DFT results

[r2SCAN+D3(BJ)] tetragonal BaYF5 in P4/mmm, No. 123, -0.75% biaxial strain in the (001) plane (remark: without LO-TO splitting): top optical phonon = 441 cm⁻¹
[DFT-PBEsol] ScCo2Al in Fm-3m: energy of formation = -0.53 eV per atom
[WC] Pt6AuSb in Fm-3m: density of states within about 0.2 eV of the Fermi level = 0.868 states/eV per atom
[optB88-vdW] monoclinic SnBr2 in C2/m, No. 12: calculated band gap = 1.80 eV [experimental value: SnBr2 (Pnma): band gap 3.4 eV (powder, 300 K, diffuse reflectance)]
[HISS] tetragonal MgZnTe2 in P-4m2, No. 115: volume = 30.9 Å³ per atom
[r2SCAN+SOC] hexagonal MgAu2Al in P63/mmc, No. 194: calculated band gap = 0.00 eV
[HSEsol] triclinic KGaSiSeS3 in P1, No. 1: calculated smallest direct gap = 4.361 eV, shear modulus (Hill average) = 9.79 GPa, Young's modulus (Hill average) = 26.17 GPa, Poisson's ratio (Hill average) = 0.337, longitudinal speed of sound in a polycrystal = 3.768 km/s, transverse speed of sound in a polycrystal = 1.870 km/s
[SG4] tetragonal LiNi2P2 in I4/mmm, No. 139, +1.5% biaxial strain in the (001) plane: volume = 12.8 Å³ per atom [experimental value: unstrained LiNi2P2 (I4/mmm): volume 13.04 Å³/atom (diffraction)]